At the PET-OMat-S (machine-learned potential) level, Pd2IrNiSi8 in P2/m (remark: doubtful: it relaxed to a cell whose proportions differ from the given one's by over 8%) shows a B_0 of 138 GPa.
At the PBE level, Ti2ZrVGe2Si6 in C222 (remark: doubtful: it includes the strain energy of another functional's geometry) shows a formation energy of -0.4 eV/atom.
At the r2SCAN level, In6Al2N7As in No. 8 shows a DOS within ~0.4 eV of E_F of 0.055 states/eV per atom.
According to PBE+D3(BJ), Ti3MoSe4Te3S in No. 6 has a DOS within ~0.4 eV of E_F of 0.632 states/eV per atom.
According to HSE06+D3(BJ)-ATM, a neutral O vacancy (site 5 of 8) in Al2TaVO8 in Cm (36-atom cell) has a computed gap between the highest occupied and lowest unoccupied levels of 2.252 eV, a net spin magnetic moment per cell of 2 Bohr magnetons and a largest single-site spin moment (m_max) of 0.709 Bohr magnetons.
According to r2SCAN, the (001) surface of B1 silicon carbide (8.1 Å thick film) has a DOS within ~0.2 eV of E_F of 0.267 states/eV per atom.
At the PBE level, alpha-tin shows a Poisson's ratio ν_H in the Hill approximation of 0.260, a polycrystalline longitudinal sound velocity of 3.438 km/s, a speed of sound (shear waves, polycrystal) of 1.959 km/s and a Debye temperature Θ_D from the average sound velocity of 194.8 K. When it is measured, the Debye temperature is 210 K (gray, calorimetric, low-temperature limit). When Sn (I41/amd) is measured, the Poisson's ratio is 0.36, the longitudinal speed of sound is 3.32 km/s (298 K) and the transverse speed of sound is 1.7 km/s (isotropic).
At the vdW-DF-C09 level, the (010) surface of HfZr2TiN2 in No. 38 (11.5 Å thick film) (remark: doubtful: it includes the strain energy of another functional's geometry) shows a γ_surf of 2.7 J/m².
According to LDA, a (100) film of Lu2Pd2In (about 8 Å thick (on the ordered crystal's own axes)) (remark: doubtful) has a DOS within ~0.2 eV of E_F of 0.694 states/eV per atom.
At the PET-OMAD-S (machine-learned potential) level, the (10-11) surface of C4Si in No. 166 (7.1 Å thick film) shows a γ_surf of 1.9 J/m².
At the TPSS level, a Bi atom occupying a Mo lattice site in 2H-molybdenum diselenide in No. 194 (substitution level 1/8) (remark: doubtful: it includes the strain energy of another functional's geometry) shows an energy of substitution of 5.0 eV.
At the LDA level, a (0001) film of NbSi2 (about 9 Å thick, with Mo for the outermost Nb) shows an electron work function of 4.6 eV.
According to HSE06, the neutral Ga vacancy (next to 1 As and 3 Sb) in In2GaSbAs2 in No. 156 (48 atoms/cell) (remark: doubtful) has a net spin magnetic moment per cell of 0.500 Bohr magnetons and a largest single-site spin moment (m_max) of 0.026 Bohr magnetons.
According to PBEsol, the (100) surface of lanthanum nickel borocarbide in No. 139 (3.8 Å thick film) has a nearest-neighbor distance averaged over all atoms of 1.818 Å, a film thickness t from the outermost nuclear positions of 1.913 Å and a min. internuclear distance of 1.464 Å.
According to PBE+D3(BJ), an atomically thin sheet of InGaSSe in No. 156 (4 layers thick) has a nearest-neighbor distance averaged over all atoms of 2.513 Å, a distance between the outermost atomic planes of 29.18 Å and an average layer spacing d_avg of 8.045 Å.
According to optB88-vdW, the (110) surface of HfTaC2 in P4/mmm (9.0 Å film) (remark: doubtful: it includes the strain energy of another functional's geometry) has a γ_surf of 1.8 J/m².